Within revTPSS, WMo2 [Fmmm, No. 69] is found to have a density of states N(E) averaged over approximately E_F ± 0.4 eV of 0.586 states/eV per atom.
Within rVV10, ordered VI0.25Br1.75 [P3m1, No. 156] (remark: not the ground state) is found to have a Poisson's ratio (Hill) of 0.277.
Sc3CoAl3Ge2 [P-62m, No. 189] was studied in DFT (LDA), where its volume per atom equals 15.9 Å³ per atom.
Within DFT-r2SCAN, Ag2BaGeCl6 [R3, No. 146] is found to have a volume per atom of 27.8 Å³ per atom.
When Ni2SiO4 (Pnma) is measured, the ordered moment is 2.03 μB (for Ni, 2 K, neutron powder diffraction). Within LDA+U, nickel orthosilicate [Fd-3m, No. 227] is found to have a maximum local spin moment of 1.753 μ_B.
Tl6AsPO8 [P3, No. 143] was studied in MACE-MPA-0 (machine-learned potential), where its isotropic aggregate V_S equals 0.906 km/s and its elastic Debye temperature θ_D equals 104.3 K.
Ga6N2P3As [P3m1, No. 156] was studied in DFT-PBEsol, where its formation energy per atom equals -0.22 eV per atom.
Within DFT-PBEsol, GaPS2Se2 [C2, No. 5] (in the unit cell of InPS2Se2) (remark: without LO-TO splitting) is found to have a highest Γ-point phonon frequency of 515 cm-1.